Q: What does r2SCAN+rVV10 give for CuZnZrTe3 (space group C2/m)?
A: The density ρ is 6.23 g/cm^3, the ΔE vs. competing phases is 166 meV atom⁻¹, the energy of cohesion is 3.76 eV/atom and the N(E_F) is 0.20 per eV per atom.

Q: What does r2SCAN+rVV10 give for Hf5Ga3 (space group P6_3/mcm)?
A: The density ρ is 11.85 g/cm^3, the ΔE vs. competing phases is -11 meV atom⁻¹, the energy of cohesion is 5.84 eV/atom and the N(E_F) is 0.67 per eV per atom.

Q: What does PET-MAD give for the Hf4NiN2(130) surface (space group Cmcm)?
A: The non-dissociative N2 adsorption energy for structures optimised and evaluated with a machine-learning interatomic potential is -2.87 eV.

Task: estimate the DFT (PBEsol) result for the Ca3Au3In(100) surface (space group Pnma).
Answer: surface formation energy 0.85 J/m2

Q: What does r2SCAN meta-GGA give for the Zr2MoN2(001) surface (space group P4/nmm)?
A: The surface formation energy is 1.39 J/m2.

Q: What does r2SCAN meta-GGA give for the ThAl3(10-11) surface (space group P6_3/mmc)?
A: The work function Φ is 3.97 eV.

Task: estimate the r2SCAN+rVV10 result for KY2CuS4 (space group Cmcm).
Answer: average volume per atom 22.4 Å³/atom
Experiment gives KY2CuS4 (Cmcm) a volume of 22.50 Å³/atom (diffraction).

Q: What does r2SCAN meta-GGA give for Sm2Mn2Fe15 (space group R-3m)?
A: The average volume per atom is 14.2 Å³/atom.

Q: What does r2SCAN meta-GGA give for AlB2-type ZrB2 (space group P6/mmm)?
A: The area-weighted mean surface energy from the Wulff construction is 3.076 J/m2, the Wulff shape flatness is 1, the elongation of the equilibrium morphology is 1, the degree of sphericity of the equilibrium crystal habit is 0.94 and the formation energy at a particle size of 5 nm is -0.811 eV/atom.

Q: What does r2SCAN meta-GGA give for CaLaGa3O7 (space group Cmm2)?
A: The net spin moment is 0.00 μ_B/atom.

Q: What does r2SCAN meta-GGA give for the PrRhAl(210) surface (space group Pnma)?
A: The work function Φ is 3.45 eV.

Task: estimate the r2SCAN meta-GGA result for Sc2Ti3Ge4 (space group P2_1/c).
Answer: density ρ 5.59 g/cm^3, ΔE vs. competing phases -47 meV atom⁻¹, energy of cohesion 5.04 eV/atom and N(E_F) 0.64 per eV per atom

Q: What does r2SCAN meta-GGA give for Sr2La2O5 (space group Cmce)?
A: The hole polaron level depth (ε_pol − E_VBM) is 1.43 eV, the self-trapped hole (STH) binding energy is 0.42 eV and the O-site self-trapped hole (STH) level above the valence band edge is 1.43 eV.

Q: What does HSE06 hybrid DFT give for Tl2ZnGeTe4 (space group I-42m)?
A: The calculated band gap E_g is 0.92 eV.

Q: What does r2SCAN meta-GGA give for NdZnAsO (space group R-3m)?
A: The ΔH_f is -2.00 eV/atom.

Q: What does HSE06 hybrid DFT give for Ba3Ca2Si2N6 (space group C2/c)?
A: The minimum vertical separation between the two lowest conduction bands near the CBM (HSE06, up to 5 eV) is 0.54 eV.

Task: estimate the r2SCAN+rVV10 result for Co2CuSnGe (space group P-6m2) (remark: with most of the surface rearranged).
Answer: area-weighted mean surface energy from the Wulff construction 1.28 J/m2, Wulff shape flatness 1, elongation of the equilibrium morphology 1.01, degree of sphericity of the equilibrium crystal habit 0.95 and formation energy at a particle size of 5 nm 0.253 eV/atom

Q: What does r2SCAN meta-GGA give for the hexagonal W2N3(0001) surface (remark: on (0001), next to N)?
A: The r²SCAN co-adsorption energy of adjacent H2 fragments is -3.19 eV.

Q: What does r2SCAN meta-GGA give for the Er2CI2(0001) surface (space group P-3m1) (remark: 4f levels left out)?
A: The ionisation energy is 5.28 eV.

Q: What does r2SCAN+rVV10 give for the P4O8(130) surface (space group C2/c)?
A: The surface formation energy is 0.20 J/m2.

Task: estimate the r2SCAN+rVV10 result for Tl3InS2 (space group C2/m).
Answer: bulk modulus 21 GPa

Task: estimate the r2SCAN meta-GGA result for Ho8Cu9Pb7 (space group Fmm2) (no spin).
Answer: average volume per atom 21.6 Å³/atom

Q: What does r2SCAN meta-GGA give for the TaMo4Si3(301) surface (space group I4/mcm)?
A: The surface formation energy is 2.50 J/m2.

Q: What does G0W0@r2SCAN (with r2SCAN's spin-orbit coupling added) give for zircon LuVO4?
A: The calculated difference between the direct and fundamental band gaps (G0W0+SOC) is 0.02 eV.

Q: What does HSEsol give for Ca2Ti3O8 (space group C2/m)?
A: The average volume per atom is 12.0 Å³/atom.

Task: estimate the rev-vdW-DF2 result for HfTaSe (space group P4/nmm).
Answer: density ρ 12.31 g/cm^3, ΔE vs. competing phases 50 meV atom⁻¹ and N(E_F) 0.66 per eV per atom

Task: estimate the r2SCAN meta-GGA result for the TiNb2C3(10-12) surface (space group P-3m1) (slab: large).
Answer: E_ads(H) from r2SCAN 0.05 eV

Task: estimate the r2SCAN meta-GGA result for LiCuIrO4 (space group Imma).
Answer: density ρ 7.04 g/cm^3, ΔE vs. competing phases 30 meV atom⁻¹, energy of cohesion 4.53 eV/atom and N(E_F) 0.25 per eV per atom

Task: estimate the r2SCAN+rVV10 result for hexagonal BiPO4 (space group P3121).
Answer: average volume per atom 15.0 Å³/atom
In the lab, BiPO4 (P3121) shows a volume of 15.08 Å³/atom (diffraction).

Q: What does r2SCAN+rVV10 give for Cu2CdGeTe4 (space group I-42m)?
A: The mean linear thermal expansion coefficient at 300 K within the full quasi-harmonic approximation (r2SCAN) is 9.7 10⁻⁶/K and the degree of cancellation of the positive thermal expansivity contribution by negative-γ phonon modes at T = 300 K (r2SCAN meta-GGA) is 15 %.

Task: estimate the DFT-LDA result for the Ti2Si(211) surface (space group I4/mcm).
Answer: surface formation energy 2.49 J/m2

Task: estimate the HSE06 hybrid DFT result for NaY(SO4)2 (space group I-4).
Answer: calculated band gap E_g 7.11 eV